Computed values

Crystal & Symmetry & System & measured & Theory & Remark & Result \\
\hline
indium metal & #139 & +0.8% strain applied along the [110] axis & - & r2SCAN meta-GGA & - & mean transverse strain -0.240 % \\
RbCuSe & I4/mmm & - & - & r2SCAN meta-GGA & - & volume 37 Å³/atom \\
TiHfMoSi6 & #3 & - & - & r2SCAN meta-GGA & - & phonon-limited resistivity at 300 K 18 μΩ cm \\
Y3Cu2PdIn3 & P-62m & - & - & DFT (PBEsol) & - & calculated band gap 0.0 eV \\
ZrIrZnIn & #216 & - & - & DFT (PBEsol) & - & volume 17 Å³/atom \\
Co4Ni4As3P & I4mm & - & - & HSE06 hybrid DFT & - & calculated band gap 0.0 eV \\
CdMg5S4Te2 & #156 & - & - & SCAN & - & calculated band gap 1.5 eV \\
Bi2SO6 & #68 & - & - & r2SCAN+D4 & without LO-TO splitting & highest zone-center phonon frequency 1130 cm-1 \\
MgZrIrIn & #216 & +3% biaxial strain in (001), no Poisson relaxation & - & optB88-vdW & - & energy relative to the unstrained cell 27.08 meV/atom; mean in-plane stress, positive in tension 7.381 GPa \\
potassium hexaiodotellurate(IV) & #225 & - & - & r2SCAN+D3(BJ)-ATM & - & volume 43 Å³/atom \\
KSbS2 & #15 & +1.5% axial strain along [010] at fixed cross-section & unstrained KSbS2 (C2/c): band gap = 1.67 eV (polycrystal, 300 K, database entry flagged as not calculated) & HSE06 hybrid DFT & - & calculated smallest direct gap 2.368 eV \\
Nb2Ta2CN2 & #44 & - & - & r2SCAN+SOC & - & formation energy -1.0 eV/atom \\
MgHf2B6 & #191 & - & - & PET-MAD-S 1.6 (machine-learned potential) & - & elastic constant C44 156.4 GPa; Poisson's ratio (Hill average) 0.148; longitudinal speed of sound in a polycrystal 6.670 km/s; transverse speed of sound in a polycrystal 4.287 km/s; elastic Debye temperature 656.5 K \\
Nb2GaP & #166 & at the lattice parameters of Zr2GaP & - & HSE06 hybrid DFT & without LO-TO splitting & highest zone-center phonon frequency 371 cm-1 \\
ThCr2Si2-type BaRh2As2 & - & - & - & LDA (VWN) & - & density of states within about 0.2 eV of the Fermi level 0.696 states/eV per atom \\
Cs3NaMoWO8 & #156 & - & - & r2SCAN meta-GGA & - & calculated smallest direct gap 5.121 eV \\
YRh2PtB & #123 & - & - & DFT (PBEsol) & - & elastic constant C33 390.5 GPa; elastic constant C44 59.34 GPa; Poisson's ratio (Hill average) 0.317; longitudinal speed of sound in a polycrystal 5.280 km/s; transverse speed of sound in a polycrystal 2.736 km/s; elastic Debye temperature 372.7 K \\
CsRbAu2Te2Se4 & #5 & - & - & DFT (PBEsol) & - & lowest optical phonon at the zone centre (negative if imaginary) 20.00 cm⁻¹ \\
Mg4TaNbN6 & #8 & +2.4% biaxial strain in (100), no Poisson relaxation & - & DFT (PBEsol) & - & calculated smallest direct gap 2.908 eV \\
magnesium metaphosphate & #12 & - & - & DFT (PBEsol) & without LO-TO splitting & highest zone-center phonon frequency 1260 cm-1 \\
Cd2HgZnS4 & #160 & - & - & PET-OMat-S (machine-learned potential) & - & formation energy -0.5 eV/atom \\
InGa6P7 & #160 & (0001) biaxial strain, ε = +1% & - & DFT (PBEsol) & without LO-TO splitting & highest zone-center phonon frequency 381 cm-1 \\
LaCuZn2 & #160 & - & - & MACE-MPA-0 (machine-learned potential) & - & formation energy -0.3 eV/atom \\
InGa2AlSb4 & #160 & - & - & r2SCAN meta-GGA & - & formation energy -0.2 eV/atom \\
YGaN2 & #115 & - & - & DFT-LDA & - & elastic Debye temperature 336.0 K \\
TaTi2W3C3 & P3m1 & - & - & DFT (PBEsol) & - & density of states within about 0.2 eV of the Fermi level 0.444 states/eV per atom \\
In2AlP2As & #156 & - & - & PET-MAD-S 1.6 (machine-learned potential) & without LO-TO splitting & highest zone-center phonon frequency 421 cm-1 \\
lithium aluminum diselenide & #122 & - & - & DFT (PBEsol) & without LO-TO splitting & highest zone-center phonon frequency 375 cm-1 \\
AgPt & #129 & - & - & HSE06 hybrid DFT & - & volume 16 Å³/atom \\
BaZn3Al & #107 & - & - & DFT (PBEsol) & - & formation energy -0.2 eV/atom \\
SrPbSe2 & #123 & - & - & WC & - & lowest optical phonon at the zone centre (negative if imaginary) 41.12 cm⁻¹ \\
aluminium nitride & #225 & - & bulk modulus = 221 GPa (rocksalt) & DFT-LDA & - & bulk modulus 277 GPa \\